How well do first-principles methods describe C3H4N2S (Pbca)?

### Volume
| source | value | notes |
|---|---|---|
| r²SCAN+rVV10 | 10.23 Å³/atom | calculated |
| experiment | 10.63 Å³/atom | 100 K, diffraction |